- HgGaF4 in #2: RS-DDH calculated band gap 4.28 eV
- GaInAs2 in #166: DFT-PBEsol E_form -0.05 eV per atom
- CsRbK2I4 in #10: TPSS calculated band gap 4.31 eV
- CuSn2GaO4 in #12: optB88-vdW calculated band gap 1.18 eV
- KVBrCl5 in Imm2: DFT (LDA) volume per atom 25.3 Å^3/atom
- In5P4Sb in #44: DFT-PBEsol softest optical mode frequency at q = 0 (negative if unstable) 40.01 1/cm, direction-averaged lattice contribution to the thermal conductivity at 300 K 14.34 W/mK, lattice thermal conductivity (κ_xx + κ_yy + κ_zz)/3 at 300 K with one isotope per element 14.39 W/mK
- HfCuAl2 in P4/mmm: PET-OMat-S (machine-learned potential) K_0 112 GPa
- CaMgAl in #74: OFR2 volume per atom 23.7 Å^3/atom
- Zn3Al in #44: WC calculated band gap 0.00 eV
- Ba2ZrTiS6 in #225: DFT-HSE06 calculated lowest direct band-gap energy E_dir 0.744 eV
- 4H-tin disulfide: sX-LDA calculated band gap 1.72 eV; vs experiment: band gap = 2.22 eV (4-layer polytype, optical absorption)
- In3GaAl2As6 in Pmm2: evGW@r2SCAN calculated band gap 1.28 eV